Simulation summary

Pb2MgNSb in P4/mmm
functional: PET-OMat-S (machine-learned potential)
volume: 23.5 Å³ per atom

RhCo4 in I4/m
functional: DFT-PBEsol
net spin moment: 1.49 Bohr magnetons per atom

ScO2 in P4_2/mnm
functional: DFT-HSE06
ΔEf: -2.38 eV/atom

MnSi in Pm-3m
functional: DFT-r2SCAN
ΔEf: -0.11 eV/atom
measured: MnSi (P213): formation enthalpy -60 kJ/mol

RbMgBiCl6 in P312
functional: MACE-MPA-0 (machine-learned potential)
elastic tensor component C44: 4.63 GPa
VRH Poisson's ratio: 0.312
polycrystalline P-wave velocity: 2.646 km/s
shear sound speed (polycrystalline): 1.383 km/s
Debye characteristic temperature from elastic data: 142.0 K

Na2UO4 in Cmmm
functional: DFT-PBEsol
volume: 16.2 Å³ per atom
measured: Na2UO4 (Pccn): volume 14.49 Å³/atom (diffraction)

Pt2ZnAl2 in P-3m1, at 8 GPa
functional: DFT-r2SCAN
lattice parameter a: 4.134 angstrom
lattice parameter c: 5.153 angstrom
density: 11.10 g/cc
mean NN distance: 2.472 angstrom
average nearest-neighbor distance at the 5-coordinate Al site: 2.561 angstrom

CoReO4 in Cmmm
functional: DFT (LDA)
average DOS within approximately ±0.2 eV of the Fermi level: 0.399 states/eV per atom